DFT results

Formula	Symmetry	System	Method	Remark	Result	expt.
Ag$_2$HgGeSSe$_3$	Cm, no. 8	-	r2SCAN	-	lattice parameter a 8.244 Å; b-axis length 8.298 Å; length of lattice vector c 7.236 Å; density ρ 6.153 g/cc; average distance from each atom to its closest neighbor 2.410 Å; interaxial angle β in the conventional cell 124.3 degrees	-
VCrB$_2$	Amm2, no. 38	pressure: 10 GPa	r2SCAN	-	lattice parameter a 2.897 Å; b-axis length 2.937 Å; length of lattice vector c 7.815 Å; density ρ 6.221 g/cc; average distance from each atom to its closest neighbor 1.961 Å; minimum first-shell coordination distance d$_{min}$ of V 2.166 Å	-
Ti$_2$C	Fd-3m, no. 227	-	r2SCAN	-	lattice parameter a 8.621 Å; density ρ 4.468 g/cc; average distance from each atom to its closest neighbor 2.102 Å	a = 8.6 Å (ordered carbon vacancies, 33 at.% C)
TiSi$_4$C$_5$	I-4, no. 82	(001) plane strained biaxially by +2.4%	r2SCAN	-	lattice parameter a 7.164 Å; length of lattice vector c 4.348 Å; density ρ 3.278 g/cc; average distance from each atom to its closest neighbor 1.919 Å; minimum first-shell coordination distance d$_{min}$ of C 1.903 Å; longest C–X distance (X = first-shell neighbor) 2.045 Å	-
BAlAs2	Pmm2	-1.5% biaxial strain in the (001) plane	HSE06	-	lattice parameter a 3.606 Å; b-axis length 11.19 Å; length of lattice vector c 5.221 Å; density ρ 4.439 g/cc; average distance from each atom to its closest neighbor 2.182 Å; minimum first-shell coordination distance d$_{min}$ of As 2.083 Å	-
K$_2$NaTiOF$_5$	I4mm, no. 107	-	r2SCAN	-	lattice parameter a 5.855 Å; length of lattice vector c 8.356 Å; density ρ 3.015 g/cc; average distance from each atom to its closest neighbor 2.117 Å; mean interatomic distance between potassium and its 12 nearest neighbouring atoms 2.942 Å	-
KCs2F3	I4/mmm	-	HSE06	doubtful: two programs disagree under PBEsol	lattice parameter a 4.655 Å	-
Rh5Sn	Cmmm	-	r2SCAN	-	lattice parameter a 3.873 Å; b-axis length 11.64 Å; length of lattice vector c 3.895 Å; density ρ 11.98 g/cc; average distance from each atom to its closest neighbor 2.694 Å; mean interatomic distance between tin and its 12 nearest neighbouring atoms 2.768 Å	-
YScN2	R3m	-	r2SCAN	-	lattice parameter a 3.326 Å; length of lattice vector c 65.15 Å; density ρ 5.168 g/cc; average distance from each atom to its closest neighbor 2.340 Å	-
Au$_2$SnSb$_2$	R-3m, no. 166	-	r2SCAN	-	lattice parameter a 4.149 Å; length of lattice vector c 24.23 Å; density ρ 10.43 g/cc; average distance from each atom to its closest neighbor 2.849 Å	-
Mg$_2$Nb$_2$O$_7$	C2/m, no. 12	-	HSE06	-	lattice parameter a 6.561 Å; b-axis length 8.765 Å; length of lattice vector c 5.272 Å; density ρ 3.881 g/cc; average distance from each atom to its closest neighbor 1.879 Å; interaxial angle β in the conventional cell 102.1 degrees	-
ordered Sn$_{0.125}$Si$_{0.875}$	P-4m2, no. 115	(001) plane strained biaxially by +1.2%	r2SCAN	-	lattice parameter a 3.987 Å; length of lattice vector c 11.09 Å; density ρ 2.971 g/cc; average distance from each atom to its closest neighbor 2.407 Å; minimum first-shell coordination distance d$_{min}$ of Si 2.382 Å; longest Si–X distance (X = first-shell neighbor) 2.552 Å	-
YZr$_4$O$_9$	P1, no. 1	-	r2SCAN	-	lattice parameter a 5.196 Å; b-axis length 6.050 Å; length of lattice vector c 6.311 Å; density ρ 5.798 g/cc; average distance from each atom to its closest neighbor 2.108 Å; minimum first-shell coordination distance d$_{min}$ of O 2.038 Å	-
RbScO$_2$	P6$_3$/mmc, no. 194	under uniaxial strain of +1% in the [1-100] direction	r2SCAN	-	lattice parameter a 3.272 Å; length of lattice vector c 12.77 Å; density ρ 4.585 g/cc; average distance from each atom to its closest neighbor 2.329 Å; minimum first-shell coordination distance d$_{min}$ of O 2.161 Å; longest O–X distance (X = first-shell neighbor) 2.177 Å	unstrained RbScO2 (P63/mmc): a = 3.251, c = 12.786 Å (diffraction)
Li$_2$CaMgBr$_4$Cl$_2$	P1, no. 1	under uniaxial strain of -2% in the [010] direction	r2SCAN	-	lattice parameter a 6.702 Å; b-axis length 6.666 Å; length of lattice vector c 7.311 Å; density ρ 3.169 g/cc; average distance from each atom to its closest neighbor 2.547 Å; minimum first-shell coordination distance d$_{min}$ of Ca 2.703 Å	-
NiAs-type PtSn	P6$_3$/mmc, no. 194	(11-20) plane strained biaxially by +0.8%	r2SCAN	-	lattice parameter a 4.151 Å; length of lattice vector c 5.521 Å; density ρ 12.76 g/cc; average distance from each atom to its closest neighbor 2.756 Å; minimum first-shell coordination distance d$_{min}$ of Sn 2.756 Å; longest Sn–X distance (X = first-shell neighbor) 2.758 Å	unstrained PtSn (NiAs type, P63/mmc): a = 4.1, c = 5.42 Å; unstrained PtSn (niggliite, nickeline group, P63/mmc): density 13.18 g/cm³
Al$_4$CN$_2$O	I-42m, no. 121	pressure: 3 GPa	r2SCAN	-	lattice parameter a 4.364 Å; length of lattice vector c 8.913 Å; density ρ 3.208 g/cc; average distance from each atom to its closest neighbor 1.896 Å; minimum first-shell coordination distance d$_{min}$ of O 1.944 Å; longest O–X distance (X = first-shell neighbor) 1.944 Å	-
Sc$_3$AlO	Cmmm, no. 65	-	r2SCAN	-	lattice parameter a 6.171 Å; b-axis length 12.85 Å; length of lattice vector c 4.277 Å; density ρ 3.483 g/cc; average distance from each atom to its closest neighbor 2.359 Å	-
β-Ga2O3	C2/m	-1.5% biaxial strain in the (001) plane	r2SCAN	-	lattice parameter a 12.10 Å; b-axis length 3.002 Å; length of lattice vector c 5.878 Å; density ρ 6.000 g/cc; average distance from each atom to its closest neighbor 1.859 Å; minimum first-shell coordination distance d$_{min}$ of Ga 1.834 Å	Ga2O3 (C2/m): a = 4.982, c = 13.433 Å (298 K, on the paper's own axes); unstrained Ga2O3 (β, C2/m): density 5.88 g/cm³ (X-ray density)
PdAlO$_2$	R-3m, no. 166	-	r2SCAN	-	lattice parameter a 2.830 Å; length of lattice vector c 17.93 Å; density ρ 6.627 g/cc; average distance from each atom to its closest neighbor 1.928 Å	-
B$_2$NP	Pmn2$_1$, no. 31	-	r2SCAN	-	lattice parameter a 2.881 Å; b-axis length 5.064 Å; length of lattice vector c 4.744 Å; density ρ 3.196 g/cc; average distance from each atom to its closest neighbor 1.682 Å; minimum first-shell coordination distance d$_{min}$ of N 1.583 Å	-
Hf2AlSi2	Immm	-	r2SCAN	-	lattice parameter a 3.842 Å; b-axis length 5.567 Å; length of lattice vector c 7.755 Å; density ρ 8.812 g/cc; average distance from each atom to its closest neighbor 2.554 Å	-
MoO$_2$	R3m, no. 160	-	r2SCAN+D3(BJ)	-	lattice parameter a 2.803 Å; length of lattice vector c 14.85 Å; density ρ 6.311 g/cc; average distance from each atom to its closest neighbor 2.023 Å	MoO2 (P21/c): density 6.47 g/cm³ (given as specific gravity)
MoC	Cmcm, no. 63	pressure: 12 GPa	r2SCAN	-	lattice parameter a 2.994 Å; b-axis length 9.477 Å; length of lattice vector c 2.966 Å; density ρ 8.521 g/cc; average distance from each atom to its closest neighbor 2.112 Å; minimum first-shell coordination distance d$_{min}$ of Mo 2.112 Å	MoC (phase not stated) at ambient pressure: density 8.48 g/cm³ (pycnometry)